First-principles data

| formula | symmetry | system | experimental value | theory | remark | result |
|---|---|---|---|---|---|---|
| Ni2In-type strontium fluoride | P63/mmc, no. 194 | - | SrF2 (Fm-3m): cohesive energy = 5.28 eV per atom (heats of formation) | AFQMC | - | atomisation energy per atom 5.212 eV per atom |
| MoNb2V | Fm-3m, no. 225 | - | - | SevenNet-0 (machine-learned potential) | without LO-TO splitting | highest-frequency Γ mode without LO–TO splitting 140 1/cm |
| alpha-NSe | - | under 0.5 GPa | - | r2SCAN+D3(BJ) | - | maximum first-shell N–neighbour separation r_max 1.791 Å; dilatation ΔV/V -3.191 % |
| SrCaMo2O8 | I-4 | - | - | GGA-PBEsol | - | electron band mass 2.65 m_0 |
| Ga2SeTe2 | Imm2, no. 44 | - | Ga2SeTe2 (defect zincblende with ordered vacancy planes, F-43m): band gap = 1.22 eV (optical transmission and reflectance) | mBJ | - | computed energy band gap 1.84 eV |
| P2ScTaTi2 | I4mm, no. 107 | - | - | r2SCAN-L | - | density of electronic states g(E) within roughly 0.2 eV on either side of the Fermi level 0.453 states/eV per atom |
| CsSSeY | R3m, no. 160 | - | - | r²SCAN | without LO-TO splitting | highest-frequency Γ mode without LO–TO splitting 253 1/cm |
| Ba5Se4Te | Immm | - | - | GGA-PBEsol | - | static dielectric constant ε_0 14.1 |
| black arsenic | - | - | - | r2SCAN+D3(BJ) | - | maximum zone-centre phonon frequency ω_max of the modelled cell 271.2 1/cm |
| AuAlTe2 | I-42d | - | - | optB86b-vdW | doubtful: the gap is so narrow that the bands may be inverted | hole effective mass (harmonic mean over directions) 0.068 m_0 |
| Sn2CP4 | Aea2 | - | - | HSE | - | computed energy band gap 0.58 eV |
| Mg3Zn2S3Se2 | Cm | - | - | optB88-vdW+U | - | electron band mass 0.20 m_0 |
| RuV2 | P-3m1, no. 164 | - | - | PET-OMat-S (machine-learned potential) | - | mean atomic volume 13.4 Å3/atom |
| AgCsO2 | C2/c, no. 15 | - | - | AK13 | - | computed energy band gap 1.64 eV |
| HfPtRhZn | I-4m2, no. 119 | - | - | HSE | - | B_0 197 GPa |
| S2SnTe2Zr | P3m1, no. 156 | - | - | LDA | without LO-TO splitting | highest-frequency Γ mode without LO–TO splitting 302 1/cm |
| Li2Pd3Zn | P4/mmm | - | - | GGA-PBEsol | - | softest optical mode frequency at q = 0 (negative if unstable) 84.61 1/cm |
| Ag2HgSnS3Se | Cm | -2% uniaxial strain along [010] | - | AM05 | - | mean atomic volume 24.8 Å3/atom |
| AgInZr | Cmcm, no. 63 | - | - | optB88-vdW | - | density of electronic states g(E) within roughly 0.4 eV on either side of the Fermi level 0.702 states/eV per atom |
| HgSb2 | P-3m1 | - | - | WC | - | density of electronic states g(E) within roughly 0.4 eV on either side of the Fermi level 0.331 states/eV per atom |
| AlAs4Ga2In | Amm2, no. 38 | - | - | GGA-PBEsol | without LO-TO splitting | highest-frequency Γ mode without LO–TO splitting 348 1/cm |
| LiGeP2 | I-42d | - | - | r2SCAN+SOC | - | density of electronic states g(E) within roughly 0.2 eV on either side of the Fermi level 0.721 states/eV per atom |
| TiTa3Si2 | Fmm2 | - | - | r²SCAN | - | ΔE_f -0.65 eV per atom |
| monoclinic tungsten(VI) oxide | P21/c, no. 14 | -1% [100] uniaxial strain | - | PET-OMat-S (machine-learned potential) | doubtful | strain energy per atom 0.820 meV atom⁻¹; uniaxial stress σ (positive in tension) -1.560 GPa |
| AlPSSe3 | P1, no. 1 | - | - | r²SCAN | - | a 5.790 Å; b-axis lattice constant 5.883 Å; c-axis length 6.081 Å; density 3.514 g cm⁻³; mean nearest-neighbour (NN) spacing 2.174 Å |
| AgCuFr2O4 | Amm2, no. 38 | +3% [100] uniaxial strain | - | r²SCAN | - | mean atomic volume 24.7 Å3/atom |
| BaAg2SnS4 | I222 | -2.4% uniaxial strain along [010] | BaAg2SnS4 (I222): a = 6.885, b = 7.122, c = 8.136 Å (single crystal, single-crystal X-ray diffraction, on the paper's own axes); unstrained BaAg2SnS4 (orthorhombic, I222): density = 5.003 g/cm³ (single crystal, X-ray density) | HSE | - | a 6.901 Å; b-axis lattice constant 7.094 Å; c-axis length 8.302 Å; density 4.903 g cm⁻³; mean nearest-neighbour (NN) spacing 2.532 Å; shortest Sn–neighbor distance in the first coordination shell 2.394 Å |
| TiRhCu2 | I4/mmm | - | - | GGA-PBEsol | - | elastic Debye temperature θ_D 393.7 K |
| BeSe4Zn3 | Pm, no. 6 | - | - | GGA-PBEsol | - | static dielectric constant ε_0 9.5 |
| Se2Te | C2, no. 5 | - | - | HSE06+D3(BJ) | - | computed energy band gap 1.02 eV |
| CsI4In2Rb | C2, no. 5 | - | - | PET-OMat-S (machine-learned potential) | - | G_VRH 3.57 GPa; Young's modulus (Voigt–Reuss–Hill average) 9.10 GPa; maximum zone-centre phonon frequency ω_max of the modelled cell 78.67 1/cm; enthalpy of mixing ΔH_mix from the C2/c end members CsInI2 and RbInI2 4.227 meV atom⁻¹; Poisson's ratio (Voigt–Reuss–Hill average) 0.272; speed of sound (longitudinal, polycrystalline) 1.728 km/s |
| O6Pb2ScTa | Amm2, no. 38 | - | - | GGA-PBEsol | - | B_0 120 GPa |